First-principles data

Formula; Symmetry; System; experiment; Theory; Remark; Result
Ti2CO2; I-4m2; at 3 GPa; -; HSE06; -; calculated band gap 1.74 eV
Sn3Se5S; -; 2D form, +2% biaxial strain in its plane; -; revPBE; doubtful; electron affinity 5.29 eV
cuprite Cu2O; -; at 6 GPa; "Cu2O (Pn-3m) at ambient pressure: a = 4.27 Å; Cu2O (cuprite, Pn-3m) at ambient pressure: density 6.14 g/cm³ (from specific gravity)"; r2SCAN; -; "lattice constant a 4.198 Å; density 6.423 g/cm³; mean distance to the nearest neighbour 1.818 Å; shortest distance from Cu to its first shell of neighbours 1.818 Å; longest distance from Cu to its first shell of neighbours 1.818 Å; change in volume -4.149 %"
MnFe2Al; I4/mmm; +0.75% biaxial strain in the (100) plane; unstrained MnFe2Al (Fm-3m): saturation moment per atom 0.3425 μB (2 K, spontaneous magnetization); LDA; -; net moment 0.00 μB/atom
rock-salt LaS; Fm-3m; -; bulk modulus 89 GPa; LDA; -; bulk modulus 96 GPa
L10 AuAg; -; -; -; EAM (force field); -; volume 16.8 Å³/atom
TaHf2VC2; Cm; -; -; PBE; -; energy of formation -0.54 eV/atom
Mg5Cd3Se8; P222; -; -; GLLB-SC; -; calculated band gap 3.36 eV